## Th2AsON in P3m1
r2SCAN meta-GGA results
shear modulus: 74 GPa
Young's modulus: 188 GPa

## ordered Mg₀.₅Cd₀.₅Te₀.₂₅Se₀.₇₅ in C2, No. 5
r2SCAN meta-GGA results
calculated band gap: 2.0 eV

## rock-salt YAs in Fm3̄m, No. 225
r2SCAN meta-GGA results
relative energy of the zinc-blende form: 551 meV per atom

## CdGaSbTe in R3m
HSE06 hybrid DFT results
calculated band gap: 0.6 eV

## Y₂O₃ in R3̄c, No. 167
derived from the RPA on formation and cohesion (on r²SCAN's orbitals) results
formation energy per O atom by the RPA: -6.44 eV

## gudmundite (FeSbS)
r²SCAN+rVV10 results
density: 7.13 g/cm³
energy above competing phases: 59 meV/atom
cohesive energy: 3.89 eV/atom
expt.: density 6.91 g/cm³ (gudmundite, calculated from measured X-ray cell, X-ray diffraction)

## chalcopyrite InAgS₂
G₀W₀@r²SCAN results
least direct gap by G0W0 from r2SCAN: 1.55 eV
excess of the least direct gap over the band gap by G0W0 from r2SCAN: 0.00 eV
expt.: band gap 1.9 eV (chalcopyrite, 298 K, low-temperature form)

## MoCaO₃ in Pnma, No. 62
r²SCAN+U results
volume: 12 Å³ per atom
expt.: volume 11.84 Å³/atom (diffraction)

## brenkite (Ca₂CO₃F₂)
r2SCAN meta-GGA results
magnetic moment: 0.0 μB per atom

## Ni₇As in Fm3̄m, No. 225
r2SCAN meta-GGA results
bulk modulus: 206 GPa

## RhPuB₄ in Cmmm, No. 65
r2SCAN meta-GGA results
magnetic moment: 0.0 μB per atom

## V₈N in P4₂/mnm, No. 136
r²SCAN+DMFT at 600 K, paramagnetic results
mass enhancement by DMFT: 1.24
electronic heat capacity coefficient γ by DMFT, per formula unit: 25.0 mJ/(mol K²)
instantaneous local moment by DMFT: 1.84 μB
lasting local moment by DMFT: 0.19 μB
paramagnet's gap by DMFT: 0.0 eV